Calculated properties

triiron tetrasulfide (R-3m); r2SCAN+rVV10; density of states within about 0.2 eV of the Fermi level 0.317 states/eV per atom; spin polarisation near the Fermi level -48.85 %; largest spin moment on one atom 3.317 μB [experiment: Fe3S4 (Fd-3m): ordered moment 3.25 μB (for Fe, on the octahedral site, the larger of the two, at 10 K, by neutron powder diffraction)]
Pd3CoPtNi7 (Pmm2); DFT (r2SCAN); magnetic moment 0.74 μB/atom
Cu3Sn (I4/mmm); AM05; volume 13.9 Å³/atom [experiment: Cu3Sn (Cmcm): volume 14.28 Å³/atom (293 K, diffraction)]
Pb2Ge2SSe3 (I4/mmm), P = 4 GPa; DFT (r2SCAN); volume 24.0 Å³/atom
NiAlAsSe (R3m); DFT (PBEsol); lowest optical phonon at the zone centre (negative if imaginary) 50.93 cm⁻¹
chrysene (C18H12); rVV10; hole mass (harmonic mean over directions) 1.851 m_e
Cs2NiTeO6 (P-3m1), P = 12 GPa; DD-RSH-CAM; calculated smallest direct gap 4.971 eV
beta-chromium heminitride; OFR2; density of states within about 0.2 eV of the Fermi level 1.059 states/eV per atom
AlGa3Sn4Se4 (Pm); r2SCAN+rVV10; calculated band gap 0.00 eV
dilithium cyanamide (I4/mmm); MACE-MPA-0 (machine-learned potential); formation energy -0.76 eV/atom
Ge3Sn3Si2 (Cm), (001)-plane biaxial strain: +1.5%; MACE-MPA-0 (machine-learned potential); energy relative to the unstrained cell 2.553 meV/atom; mean in-plane stress, positive in tension 1.007 GPa
Hf3VMoC5 (Cm); hybrid DFT (HSE06); volume 11.2 Å³/atom
BaSr2Hg4 (Immm), -4.5% (001) biaxial strain, out-of-plane dimension fixed; DFT (r2SCAN); mean distance to the nearest neighbour 3.115 Å; shortest distance from Ba to its first shell of neighbours 3.485 Å; longest distance from Ba to its first shell of neighbours 3.803 Å
Rb2PbCl4 (C2/m); PET-OMat-S (machine-learned potential) (remark: doubtful: it relaxed to a cell whose proportions differ from the given one's by over 8%; without LO-TO splitting); highest zone-center phonon 202 cm-1
K6Fe2O5 (Cm), uniaxial strain ∥ [001]: +1.6%; hybrid DFT (HSE06); volume 20.5 Å³/atom
BaBi2 (C2/m); DFT (r2SCAN); energy relative to the P21/m structure 79.69 meV/atom
TaSi5C6 (P-4m2); DFT (r2SCAN); elastic constant C33 380.3 GPa; elastic constant C44 146.3 GPa; Poisson's ratio (Hill average) 0.243; longitudinal speed of sound in a polycrystal 9.004 km/s; transverse speed of sound in a polycrystal 5.247 km/s; elastic Debye temperature 779.3 K
Ir2ZnAl (P4_2/mmc); GAM; energy relative to the Fm-3m order 4.650 meV/atom
Ti3Co5Al4 (Pmm2), (010)-plane biaxial strain: +1.5%; EAM (force field) (remark: doubtful: it relaxed to a cell whose proportions differ from the given one's by over 8%); volume 14.8 Å³/atom
MnAl6Ge2 (P-62m); MACE-MPA-0 (machine-learned potential) (remark: without LO-TO splitting); highest zone-center phonon 307 cm-1
lithium hexahydridoplatinate(IV) (Fm-3m), uniaxial strain ∥ [110]: +1%; hybrid DFT (HSE06); density 4.800 g/cm³; mean distance to the nearest neighbour 1.790 Å; shortest distance from H to its first shell of neighbours 1.630 Å; longest distance from H to its first shell of neighbours 1.630 Å; mean transverse strain -0.187 %
SrCaPd8Sn4 (I422); DFT (PBEsol); volume 19.5 Å³/atom
GaBN2 (R3m); DFT (PBEsol); electron effective mass 0.43 m_e
CaAuIn (Pnma), P = 1 GPa; DFT (PBEsol); density of states within about 0.4 eV of the Fermi level 0.446 states/eV per atom
Au2CuPbTe4 (I-42m); DFT (r2SCAN); volume 31.1 Å³/atom
Y3Ta2N5O2 (I4/mmm); DFT (PBEsol); electron effective mass 0.11 m_e
WV2S4Se2 (P3m1); r2SCAN+rVV10; magnetic moment 0.22 μB/atom
barium metasilicate (R-3m); SevenNet-0 (machine-learned potential); bulk modulus 124 GPa
bcc elemental chromium, (001)-plane biaxial strain: +1%; DFT (PBEsol); reflectance at 589 nm 62.18 %; refractive index at 589 nm 4.387; refractive index at 193 nm 1.219 [experiment: unstrained Cr (Im-3m): refractive index 3.281 (at 668 nm)]
CuOF (C2/m); DFT (r2SCAN); density of states within about 0.2 eV of the Fermi level 0.247 states/eV per atom; spin polarisation near the Fermi level -99.25 %; largest spin moment on one atom 0.419 μB
V5Se4 (I4/m); DFT (r2SCAN); volume 16.0 Å³/atom
CdCoAl4O8 (F-43m); DFT (PBEsol); hole mass (harmonic mean over directions) 4.330 m_e; shear modulus (Hill average) 75.94 GPa; Young's modulus (Hill average) 201.6 GPa; elastic constant C11 258.6 GPa; elastic constant C12 162.7 GPa; elastic constant C44 103.4 GPa